Simulation summary

Compound & Symmetry & System & expt. & Method & Remark & Result \\
\hline
Tc2N3F3 & C2 & - & - & PBEsol & doubtful & DOS near E$_{F}$ (about ±0.2 eV) 0.119 states/eV per atom \\
trigonal Te & P3221 & - & - & LDA & doubtful: it includes the strain energy of another functional's geometry & relative energy E$_{rel}$ (reference: Pm-3m structure) -16.93 meV/atom \\
lithium gallium aluminum oxide Li$_{2}$GaAlO$_{4}$ & P2/m, monoclinic & pressurized to 7.5 GPa & - & PBE & - & volumetric mass density 4.372 g/cm³; average nearest-neighbor distance 1.975 angstrom; average distance from the Li site to its 2 nearest neighbors 2.091 angstrom \\
3C-SiC & F-43m & - & volume 10.35 Å³/atom (diffraction) & LDA & - & average volume per atom 10.1 Å3/atom \\
Cd$_{3}$SiS & P3m1, trigonal & - & - & MACE-MPA-0 (machine-learned potential) & doubtful: it relaxed to a cell whose proportions differ from the given one's by over 8% & average volume per atom 22.5 Å3/atom \\
niobium molybdenum nitride Nb$_{7}$MoN$_{8}$ & Pmm2, orthorhombic & - & - & PET-OMat-S (machine-learned potential) & - & ΔE$_{f}$ -0.96 eV/atom \\
CeZn$_{5}$ intermetallic & P6/mmm, hexagonal & - & - & MACE-MPA-0 (machine-learned potential) & - & ΔE$_{f}$ -0.25 eV/atom \\
CuNiAs$_{2}$O$_{7}$ & P2$_{1}$, monoclinic & - & - & PBE+U & - & lattice constant a 5.176 angstrom; unit-cell parameter b 8.488 angstrom; cell length c 7.252 angstrom; lattice parameter β (conventional cell) 110.5 degrees \\
PbZr3O4F6 & Fm-3m & at 12 GPa & - & r2SCAN+rVV10 & - & average volume per atom 10.9 Å3/atom \\
potassium palladium fluoride KPdF$_{3}$ & Pm-3m, cubic & - & - & SevenNet-0 (machine-learned potential) & - & aggregate compressional wave velocity V$_{P}$ 4.537 km/s; polycrystalline transverse sound velocity 2.027 km/s; θ$_{D}$^el 269.9 K \\
SnSiO$_{4}$ & P2, monoclinic & -3% [010] uniaxial strain & - & PBE0@PBE & - & calculated direct gap E$_{g}$,dir 4.685 eV \\
GeBiSb$_{3}$S$_{7}$ & P3m1, trigonal & pressurized to 1 GPa & - & rVV10 & - & average volume per atom 24.2 Å3/atom \\
tungsten zirconium sulfide WZrS$_{4}$ & P-6m2, hexagonal & - & - & optB88-vdW & doubtful: it includes the strain energy of another functional's geometry & ΔE$_{f}$ -1.23 eV/atom \\
SnSi$_{4}$C$_{5}$ & R3m, rhombohedral & -1.6% [1-100] uniaxial strain & - & PET-OMat-S (machine-learned potential) & - & total energy per atom referenced to zero strain 3.528 meV/atom; uniaxial stress (+ tensile, − compressive) -6.047 GPa \\
ScGaB$_{2}$N$_{4}$ & P-42m, tetragonal & -0.8% [110] uniaxial strain & - & SCAN & - & average volume per atom 8.9 Å3/atom \\
palladium nickel germanide Pd$_{5}$NiGe$_{3}$ & Amm2, orthorhombic & - & - & r2SCAN & - & lattice constant a 3.529 angstrom; unit-cell parameter b 11.44 angstrom; cell length c 6.487 angstrom; volumetric mass density 10.25 g/cm³; average nearest-neighbor distance 2.463 angstrom; minimum first-shell distance around Ni 2.385 angstrom \\
aluminum nitride AlN & - & (10-10)-plane biaxial strain: +1%, cell clamped out of plane & - & PW91 & - & direction-averaged hole mass m$_{h}$ (harmonic mean) 0.649 mₑ; total energy per atom referenced to zero strain 2.829 meV/atom; average in-plane stress (tensile positive) 4.501 GPa \\
calcium lanthanum iron oxide CaLa$_{2}$FeO$_{6}$ & R-3, rhombohedral & - & - & rSCAN & doubtful: it includes the strain energy of another functional's geometry & ΔE$_{f}$ -2.88 eV/atom \\
GaAl$_{3}$P$_{2}$Sb$_{2}$ & P-4m2, tetragonal & ε$_{biax}$ = +1% in the (001) plane & - & r2SCAN+D3(BJ) & - & direction-averaged hole mass m$_{h}$ (harmonic mean) 0.244 mₑ; total energy per atom referenced to zero strain 1.658 meV/atom; average in-plane stress (tensile positive) 1.090 GPa \\
scandium gallium indium nitride ScGa$_{2}$In$_{3}$N$_{6}$ & C2/m, monoclinic & - & - & PBEsol & - & direction-averaged hole mass m$_{h}$ (harmonic mean) 0.601 mₑ \\
KLiTaNbS$_{6}$ & R3, rhombohedral & - & - & PBEsol & - & conduction-band effective mass 0.49 mₑ \\
cubic SrF$_{2}$ & Fm-3m, cubic & ε$_{biax}$ = +1% in the (110) plane & - & PBEsol & - & total energy per atom referenced to zero strain 0.860 meV/atom; average in-plane stress (tensile positive) 1.205 GPa \\
WSSe & - & 2D sheet, ε$_{biax}$ = +0.75% in plane & - & HSE06 & - & calculated VBM–CBM gap 2.23 eV \\
cubic CsSnI$_{3}$ & - & - & - & vdW-DF & - & calculated direct gap E$_{g}$,dir 0.786 eV \\